DFT results

Q: What does DFT-PBEsol give for TiScP2 in R-3m (remark: without LO-TO splitting)?
A: The highest zone-center phonon is 379 cm⁻¹.

Q: What does PET-MAD-S 1.6 (machine-learned potential) give for Cu2MgSiS2Se2 in C2?
A: The lowest optical phonon at the zone centre (negative if imaginary) is 67.24 cm⁻¹.

Task: estimate the DFT-PBEsol result for Zr12Cu3Ni in I4/mmm.
Answer: bulk modulus 114 GPa

Q: What does DFT-HSE06 give for lutetium sesquisulfide (Lu2S3) in Pnma (+2% [001] uniaxial strain, lateral dimensions fixed)?
A: The calculated smallest direct gap is 1.627 eV.

Q: What does DFT-PBEsol give for hexagonal zirconium(II) oxide (pressurized to 20 GPa)?
A: The volume is 12 Å³ per atom.
Measurements on ZrO (Fm-3m) at ambient pressure find a volume of 12.33 Å³/atom (diffraction).

Q: What does PBEsol+DMFT give for MoV2O6 in P-31m ((0001) in-plane biaxial strain of +2.4%)?
A: The largest lasting moment of a d shell in the paramagnet is 1.732 μB and the largest instantaneous moment of a d shell is 2.097 μB.

Task: estimate the DFT (LDA) result for Mn2GeBr6 in P-31m.
Answer: magnetic moment 1.1 μB per atom

Q: What does DFT-HSE06 give for MgCdHfO4 in Imma?
A: The calculated smallest direct gap is 4.306 eV.

Q: What does DFT-r2SCAN give for Ni2Co2Hf3Si5 in Pmm2?
A: The lattice constant a is 3.960 Å, the lattice constant b is 8.051 Å, the lattice constant c is 5.710 Å, the density is 8.312 g/cm³, the mean distance to the nearest neighbour is 2.376 Å and the shortest distance from Si to its first shell of neighbours is 2.296 Å.

Q: What does MS2 give for MgCaRb2Sb2 in P-4m2 (+0.5% [001] uniaxial strain)?
A: The calculated band gap is 1.6 eV.

Q: What does r2SCAN+D3(BJ) give for Sb4AlP5 in I-4m2?
A: The calculated band gap is 0.0 eV.

Task: estimate the RPA@r2SCAN result for AuCaAs in P-6m2.
Answer: formation energy -0.8 eV per atom

Q: What does DFT (LDA) give for L11 CuPt?
A: The elastic Debye temperature is 341.9 K.
In experiments on CuPt (R-3m), the Debye temperature is 314 K (from the low-temperature heat capacity, on a sample with 50.44 at.% Pt).

Task: estimate the DFT-PBEsol result for TaSr2NO3 in Immm.
Answer: volume 15 Å³ per atom

Q: What does GW (G₀W₀@r2SCAN) give for Zr2La2SiO9 in C2/m?
A: The calculated band gap is 6.0 eV.

Task: estimate the DFT-r2SCAN result for Ru6FeSb in P4/mmm (with the lattice vectors of FeNi6Sb).
Answer: calculated band gap 0.0 eV

Task: estimate the DD-PBE0 result for C16H12O2Se9 in P-1 (with the lattice vectors of C16H12O2S9).
Answer: calculated smallest direct gap 2.109 eV

Task: estimate the r2SCAN-L result for Bi2La in Cmmm (remark: doubtful: it includes the strain energy of another functional's geometry).
Answer: formation energy -0.8 eV per atom

Q: What does BEEF-vdW give for NiPt2Zr in I4/mmm?
A: The formation energy is -0.8 eV per atom.

Task: estimate the DFT-PBEsol result for FeCo3Sc2 in P63/mmc.
Answer: formation energy -0.3 eV per atom

Task: estimate the DFT-r2SCAN result for PtAu5 in C2/m.
Answer: density 19.04 g/cm³, mean distance to the nearest neighbour 2.854 Å, lattice constant a 9.562 Å, lattice constant b 2.966 Å, lattice constant c 7.999 Å and β of the conventional cell 114.9 °

Task: estimate the PET-OMat-S (machine-learned potential) result for In2CuAu2 in C2/m (remark: doubtful: it relaxed to a cell whose proportions differ from the given one's by over 8%).
Answer: bulk modulus 63 GPa

Q: What does DFT-PBEsol give for PtNiCo2Mo4 in Pmm2?
A: The formation energy is -0.1 eV per atom.

Task: estimate the SevenNet-0 (machine-learned potential) result for WV2CrN4 in P3m1 (P3m1 ordered phase, 9% dissimilar pairs).
Answer: energy relative to the P-6m2 order with 18% unlike pairs -53.71 meV/atom

Task: estimate the PBE+U result for V2CrCsO7 in P2/c.
Answer: largest spin moment on one atom 2.920 μB

Q: What does r2SCAN+D3(BJ) give for Sn2CdMgO4 in Pmm2?
A: The formation energy is -1.6 eV per atom.

Task: estimate the MVS result for Cr2IrAsO8 in Cmmm (remark: doubtful).
Answer: magnetic moment 0.3 μB per atom

Task: estimate the r2SCAN+rVV10 result for Al3InSTe5 in Cm.
Answer: electron effective mass 0.31 electron masses

Q: What does DFT-r2SCAN give for In2Cu2Hf2Se5S in Pm (-1.5% uniaxial strain along [100])?
A: The energy relative to the unstrained cell is 0.510 meV/atom and the uniaxial stress, positive in tension is -0.382 GPa.

Q: What does DFT-PBEsol give for Mg3Rh4Ga in P4/mmm?
A: The lattice constant a is 3.047 Å, the lattice constant c is 12.31 Å, the density is 8.057 g/cm³ and the mean distance to the nearest neighbour is 2.626 Å.

Task: estimate the DFT-PBEsol result for CoIrCeSi2 in C2 (remark: doubtful).
Answer: density of states within about 0.4 eV of the Fermi level 1.608 states/eV per atom

Q: What does LAK give for ZrAl2PbO6 in R32?
A: The formation energy is -2.8 eV per atom.